Computed values

* CoNiIn (space group P3m1), +1% biaxial strain in the (0001) plane: PBEsol average volume per atom 13.5 Å^3/atom
* Sn2CGe (space group P3m1): LAK average volume per atom 23.1 Å^3/atom
* trigonal Ti₄Fe₂CN (space group P3̄m1): SevenNet-0 (machine-learned potential) average volume per atom 12.0 Å^3/atom
* rhombohedral ScBi₂TiO₆ (space group R3): PBE average volume per atom 13.2 Å^3/atom
* trigonal HfZrNbN₃ (space group P3m1), (0001) biaxial strain, ε = +1.6%: PET-OMat-S (machine-learned potential) average volume per atom 11.8 Å^3/atom
* trigonal ordered Sn₀.₂₅Ge₀.₅Si₀.₂₅O₂ (space group P3), pressurized to 5 GPa: PBE average volume per atom 16.9 Å^3/atom
* fcc lead, pressurized to 3 GPa: PBEsol average volume per atom 28.4 Å^3/atom; vs lab value: Pb (Fm-3m) at ambient pressure: volume = 30.33 Å³/atom (diffraction)
* monoclinic Ga₆P₄SbAs (space group Pm), (001) biaxial strain, ε = -3.6%: MACE-MPA-0 (machine-learned potential) average volume per atom 21.5 Å^3/atom